DFT results

Calculations on MoTiV₂ in Immm (on the lattice of TiV2Cr) with DFT (r2SCAN) yield a density of states within about 0.2 eV of the Fermi level of 1.233 states/eV per atom, a mean Fermi velocity of 3.333 10⁵ m/s, a shear modulus (Hill average) of 64.20 GPa, a Young's modulus (Hill average) of 176.7 GPa, a Poisson's ratio (Hill average) of 0.376 and a longitudinal speed of sound in a polycrystal of 6.559 km/s.
Calculations on SSeSn in P6₃mc (+3% biaxial strain in the (0001) plane, other dimensions held) with rev-vdW-DF2 (remark: without LO-TO splitting) yield a highest zone-center phonon frequency of 290 cm⁻¹.
With TPSSh, we obtain for GeI₆K₂ in I4/m a calculated band gap of 0.84 eV.
With DFT-PBEsol, we obtain for K2NiF4-type Ba₂O₄Zr a volume of 16.7 Å³ per atom. Measurements on it find a volume of 17.16 Å³/atom (diffraction).
Calculations on Ga₂SeTe₂ in R3̄m (on the lattice of Sb2SeTe2) with DFT (LDA) yield a calculated band gap of 0.00 eV. In experiments on unstrained Ga2SeTe2 (defect zincblende with ordered vacancy planes, F-43m), the band gap is 1.22 eV (optical transmission and reflectance).
With vdW-DF2, we obtain for Cl₅HSi₂ in P2₁/c (at 0.5 GPa) a calculated band gap of 4.66 eV.
With hybrid DFT (HSE06), we obtain for BaZnCd6 in P4/mmm (+1% biaxial strain in the (110) plane) a calculated band gap of 0.00 eV.
Calculations on SbSe₂Sn in P2₁/m with MVS yield a density of states within about 0.2 eV of the Fermi level of 0.185 states/eV per atom.
With PET-OMAD-S (machine-learned potential), we obtain for CdPb₃Te₄ in R3̄m a shear modulus (Hill average) of 16.30 GPa, a Young's modulus (Hill average) of 43.36 GPa, an elastic constant C11 of 61.56 GPa, an elastic constant C12 of 32.27 GPa, an elastic constant C13 of 34.87 GPa and an elastic constant C33 of 56.01 GPa.
Calculations on Co₅Ir in P6̄2m with DFT-PBEsol yield a lattice constant a of 4.343 Å, a lattice constant c of 4.053 Å, a density of 12.21 g/cm³, a mean distance to the nearest neighbour of 2.483 Å, a shortest distance from Co to its first shell of neighbours of 2.476 Å and a longest distance from Co to its first shell of neighbours of 2.571 Å.
With DFT-PBEsol, we obtain for Co₂O in P3̄1m a density of states within about 0.2 eV of the Fermi level of 1.028 states/eV per atom, a spin polarisation near the Fermi level of -83.99 % and a largest spin moment on one atom of 1.960 μB.
With PET-OMAD-S (machine-learned potential), we obtain for CdPb₃Se₈Zn₄ in P3m1 a formation energy of -0.48 eV per atom.
With DFT (r2SCAN), we obtain for CoInSc₃ in P6₃/mmc (-2.4% uniaxial strain along [1-100], other dimensions held) a calculated band gap of 0.00 eV.
With HSE06+D3, we obtain for C₁₂H₁₄N₄O₂ in P2₁/c (at 6 GPa) (remark: doubtful) a hole mass (harmonic mean over directions) of 5.108 m_e.
Calculations on ordered Ge₀.₅Si₀.₅O₂ in P4̄2₁m (-0.8% biaxial strain in the (001) plane) with AM05 yield a hole mass (harmonic mean over directions) of 1.241 m_e.
Calculations on CoFe₂Se₄ in C2/m with vdW-DF2 yield a net magnetic moment of 0.54 μB per atom.
With v2-sregTM, we obtain for Ta6CrOsRu4 in Immm (at 6 GPa) a density of states within about 0.4 eV of the Fermi level of 0.850 states/eV per atom.
With BEEF-vdW, we obtain for C₂GaHgMn₄ in P6̄m2 a net magnetic moment of 1.08 μB per atom.
Calculations on C50H60N4S2 in P-1 (at 2 GPa) with rVV10 (remark: doubtful: the cell isn't fully relaxed) yield a calculated band gap of 0.68 eV.
Calculations on A15 Mo₃Sn with DFT (r2SCAN) yield a formation energy of 0.06 eV per atom.
Calculations on HfPt₃Se₅Te₃ in P3m1 with DFT (LDA) (remark: doubtful: it includes the strain energy of another functional's geometry) yield a formation energy of -0.49 eV per atom.
With GFN1-xTB (tight binding), we obtain for Ga₅InP₆ in Pmm2 (+0.75% shear strain between [100] and [010]) an energy relative to the unstrained cell of 0.106 meV/atom and a shear stress of 0.193 GPa.
With DFT-PBEsol, we obtain for AlAsIn₄Sb₄ in I4̄m2 a calculated band gap of 0.00 eV.
Calculations on Cd₂HgS₂Se in I4mm with MACE-MPA-0 (machine-learned potential) yield an elastic constant C44 of 24.33 GPa, a Poisson's ratio (Hill average) of 0.329, a longitudinal speed of sound in a polycrystal of 3.706 km/s, a transverse speed of sound in a polycrystal of 1.871 km/s and an elastic Debye temperature of 222.1 K.